Simulation summary

Compound & Space group & System & Functional & Remark & Result & lab value \\
\hline
InGaAs$_2$ & Amm2, #38 & substitutional Hg impurity at the Ga site (site 1 of 2), on 1 of 8 sublattice sites & r²SCAN & doubtful: it includes the strain energy of another functional's geometry & substitution energy 1.68 eV & - \\
InP & - & slab model of the (110) surface, ~8 Å thick & GGA-PBE & - & unit-cell parameter a 4.213 Å; unit cell dimension b 5.959 Å; mean nearest-neighbour distance 2.557 Å; height difference Δz between the highest and lowest atoms 6.822 Å & - \\
GeSi$_{15}$ & Amm2, #38 & substitutional B impurity at the Si site (site 4 of 8), on 1 of 30 sublattice sites & GGA-PBEsol & - & unit-cell parameter a 7.628 Å; unit cell dimension b 7.628 Å; c 10.80 Å; average bond length at the dopant site (4 nearest neighbors) 2.076 Å; volume change per atom -2.877 % & - \\
Sc$_2$CdS$_4$ & I4$_1$/amd, #141 & substitutional Ca impurity at the Cd site, on 1 of 4 sublattice sites & GGA-PBEsol & - & substitution energy -2.54 eV & - \\
WSTe & R3m, #160 & two-dimensional structure, 1-layer-thick film & PBE+D3(BJ) & - & cleavage energy 0.70 J m-2 & - \\
Ga$_3$PAs$_2$(1 0 0) & Pmn2$_1$, #31 & 5.9 Å thick layer & PET-MAD-S 1.6+D3(BJ) (machine-learned potential) & - & surface formation energy 0.93 J m-2 & - \\
γ-Ge$_3$N$_4$ & - & substitutional O impurity at the N site, on 1 of 16 sublattice sites & r²SCAN & doubtful: it includes the strain energy of another functional's geometry & substitution energy -0.92 eV & - \\
BiSbSe$_3$ & - & two-dimensional structure & GGA-PBE & doubtful & ionization energy 5.60 eV & - \\
SnGeS$_2$(0 1 0) & Cm, #8 & 3.9 Å thick layer & WC & - & theoretical band gap E$_g$ 1.09 eV & - \\
Al$_3$GaO$_6$ & Cm, #8 & neutral O monovacancy (site 2 of 6), 30-atom host supercell, chemical potentials taken from the elemental phases & GGA-PBEsol & - & E$_{form}$ 5.88 eV & - \\
gaspéite (NiCO$_3$) & - & - & GGA-PBEsol & not the ground state & mean atomic volume 8.7 Å3/atom & volume = 9.05 Å³/atom (diffraction) \\
CoB$_4$(0 1 0) & Pnnm, #58 & 8.0 Å thick layer & GGA-PBEsol & - & workfunction 5.52 eV & - \\
CdZnIn4O8 & I-4m2 & N substituting for O (next to 3 In and 1 Zn), 1 in 16 & GGA-PBEsol & - & substitution energy 4.68 eV & - \\
KSbS$_2$(0 0 1) & C2/c, #15 & 5.9 Å thick layer & GGA-PBEsol & - & CBM depth below vacuum 3.67 eV & - \\
InGaAlSb$_2$As & Pm, #6 & - & PET-OMat-S+D3(BJ) (machine-learned potential) & - & mean atomic volume 28.8 Å3/atom & - \\
YScInN$_3$(1 1 0) & I4mm, #107 & 4.7 Å thick layer & DFT-LDA & - & ionization energy 3.94 eV & - \\
V$_2$AlC MAX phase & P6$_3$/mmc, #194 & substitutional Hg impurity at the Al site, on 1 of 8 sublattice sites & optB88-vdW & - & average DOS within approximately ±0.4 eV of the Fermi level 0.600 states/eV per atom & - \\
NiAs-type CrSb & P63/mmc & (10-10) surface, 13.9 Å film & GGA-PBEsol & - & workfunction 4.78 eV & - \\
alpha-CsSnI$_3$ & Pm-3m, #221 & - & PET-OMAD-S (machine-learned potential) & - & mean atomic volume 45.8 Å3/atom & CsSnI3 (Pnma): volume = 43.59 Å³/atom (300 K, diffraction) \\
LuSc$_2$F$_9$ & Cmmm, #65 & neutral F monovacancy (site 3 of 4), simulation box of 24 atoms & GGA-PBEsol & - & mean radial displacement of the defect's first coordination shell (positive outward) -0.008 Å; maximum atomic displacement in the host lattice 0.327 Å & - \\
hexagonal HfB$_2$ & - & neutral Hf monovacancy, simulation box of 24 atoms & GGA-PBEsol & - & mean radial displacement of the defect's first coordination shell (positive outward) -0.006 Å; maximum atomic displacement in the host lattice 0.014 Å & - \\
BaTaSbO6 & P312 & (11-20) surface, 5.4 Å film & GGA-PBEsol & - & ionization energy 6.39 eV & - \\
FeCr$_2$S$_4$ & I4$_1$/amd, #141 & - & DFT-LDA & - & average DOS within approximately ±0.4 eV of the Fermi level 0.579 states/eV per atom; degree of spin polarisation around E$_F$ 74.11 %; maximum atom-resolved spin moment 2.844 μ_B & FeCr2S4 (Fd-3m): ordered moment = 3.69 μB (for Fe, at 4 K, by neutron diffraction, on a powder) \\
TiSiC$_2$(11-20) & P6$_3$mc, #186 & 8.0 Å thick layer & RPBE & - & theoretical band gap E$_g$ 0.92 eV & - \\